DFT results

Compound	Symmetry	System	Theory	Remark	Result	experiment
TlSO2F	P21/m	-	SevenNet-0 (machine-learned potential)	-	Θ_D (elastic) 140.0 K	-
Ac4Se2TeSH4	#12	-	PBEsol	-	atomic volume 21.6 Å³ per atom	-
AgBa2O2F	#166	-	SevenNet-0+D3(BJ) (machine-learned potential)	-	stiffness matrix element C44 8.61 GPa; Poisson's ratio from the Hill-averaged bulk and shear moduli 0.407; aggregate compressional wave velocity V_P 3.338 km/s; transverse sound velocity v_t of the polycrystalline aggregate 1.324 km/s; Θ_D (elastic) 156.2 K	-
Zn5Cd2Te7	#1	mercury-on-zinc substitution (Hg_Zn) (site 2 of 5), 1 in every 10 substituted	PET-OMat-S (machine-learned potential)	-	ΔE_sub 0.69 eV	-
MoW2Nb2Ta	#38	(010)-oriented surface, 9.0 Å thin film	r²SCAN	-	work function 4.66 eV	-
Hf3Co2Ge4	#12	(010)-oriented surface, 7.9 Å thin film	HSE06	-	magnetic moment 0.32 μB/atom	-
MoMgF6	#148	tantalum-on-molybdenum substitution (Ta_Mo), 1 in every 4 substituted	r²SCAN	-	net spin magnetization integrated over the cell 7 μB; largest on-site spin moment 2.030 μB	-
Zn3Cu2Ni	#164	(10-10)-oriented surface, 10.6 Å thin film	PBEsol	-	surface energy σ 1.67 J/m²	-
RuCa6O8	#139	neutral hydrogen interstitial (H_i), calculated in a cell of 30 atoms	HSE06	-	net spin magnetization integrated over the cell 3 μB; largest on-site spin moment 1.399 μB	-
Mo7Ti	#166	-	BEEF-vdW	-	D(E) averaged from about 0.4 eV below to about 0.4 eV above E_F 0.568 states/eV per atom	-
CrV7	#139	(100)-oriented surface, 6.2 Å thin film	r2SCAN+rVV10	-	D(E) averaged from about 0.2 eV below to about 0.2 eV above E_F 1.440 states/eV per atom	-
TaCl4	C2/m	neutral Cl vacancy (site 3 of 3), 40-atom cell	r²SCAN	-	net spin magnetization integrated over the cell 1 μB; largest on-site spin moment 0.307 μB	-
YbAl2Ge2	-	(0001) film, about 14 Å thick, with Ga for the outermost Al	r²SCAN	doubtful: so small a gap may close between the k-points; 4f levels left out	calculated band gap E_g 0.06 eV	-
Mg2BeCdS4	R3m	In substituting for Cd (site 1 of 2), 1 in 6	SevenNet-0+D3(BJ) (machine-learned potential)	-	ΔE_sub 0.00 eV	-
potassium niobate	#6	hafnium-on-potassium substitution (Hf_K), 1 in every 6 substituted	r2SCAN+D3(BJ)-ATM	doubtful: the moment doesn't fit the electron count, so bands are partly filled on this k-mesh	net spin magnetization integrated over the cell 0.672 μB; largest on-site spin moment 0.071 μB	-
In2Zn3Se6	#156	neutral vacancy on the selenium sublattice (V_Se) (next to 3 In and 1 Zn), calculated in a cell of 33 atoms	HSE06+D3(BJ)	-	calculated largest eigenvalue gap in the neighborhood of the Fermi level 1.007 eV; calculated HOMO-LUMO gap 1.007 eV	-
ZnWO4	P2/c	-	r²SCAN	-	unit cell dimension a 4.675 Å; cell parameter along the b axis 5.725 Å; length of lattice vector c 4.913 Å	a = 4.684, b = 5.71, c = 4.922 Å (monoclinic wolframite, powder, diffraction, on the paper's own axes)
Pb2Ag3CuTe6	#1	-	PBEsol	-	average distance between Ag and its 4 nearest neighbours 2.728 Å	-
CdV2Cl6	#12	atomically thin sheet, 2 ML	r2SCAN+rVV10	not the ground state	cleavage energy 0.22 J/m²	-
Ir2Ti2SiGe	#31	-	HSE12	-	atomic volume 14.6 Å³ per atom	-
ordered In0.4Al0.6N	#160	gallium-on-indium substitution (Ga_In) (site 2 of 2), 1 in every 6 substituted	HSE06	-	calculated largest eigenvalue gap in the neighborhood of the Fermi level 2.376 eV; calculated HOMO-LUMO gap 2.376 eV	-
Al5Cu2	-	(101)-oriented slab, approximately 8 Å thick, with Pt on the outermost Cu sites	PBEsol	-	D(E) averaged from about 0.2 eV below to about 0.2 eV above E_F 0.370 states/eV per atom	-
RhCaGeSi2	#107	neutral vacancy on the calcium sublattice (V_Ca), calculated in a cell of 25 atoms	LAK	-	D(E) averaged from about 0.4 eV below to about 0.4 eV above E_F 0.392 states/eV per atom	-
In4GaPSb4	Cm	-	r2SCAN+D3(BJ)	-	atomic volume 31.3 Å³ per atom	-
NiTi2As	#11	-	MACE-MPA-0 (machine-learned potential)	-	bulk modulus B 136 GPa	-
AlTlCu2S4	#82	-	PBEsol+D3(BJ)	doubtful: it includes the strain energy of another functional's geometry	formation energy -0.57 eV/atom	-
Sr2ZrMnO6	Fm-3m	F substituting for O, 1 in 24	HLE16	not the ground state	net spin magnetization integrated over the cell 13 μB; largest on-site spin moment 3.910 μB	-
ordered Nb3Se0.75S0.25	#202	-	GFN1-xTB (tight binding)	-	D(E) averaged from about 0.4 eV below to about 0.4 eV above E_F 2.415 states/eV per atom; mixing energy relative to Nb3S and Nb3Se in the Pm-3n structure -21.19 meV atom⁻¹	-
Ni3Cu2Pt2Rh	#12	-	vdW-DF3-opt1	-	atomic volume 12.4 Å³ per atom	-
BaPdCuGa	R3m	(11-20) surface, 6.6 Å film	r²SCAN	-	work function 2.82 eV	-
PtSbAs	P213	(001) surface, 6.2 Å film	N12-SX	-	ionization potential 4.92 eV	-
β-zinc diphosphide	#14	gold-on-phosphorus substitution (Au_P) (site 4 of 4), 1 in every 16 substituted	PBEsol	-	ΔE_sub 1.63 eV	-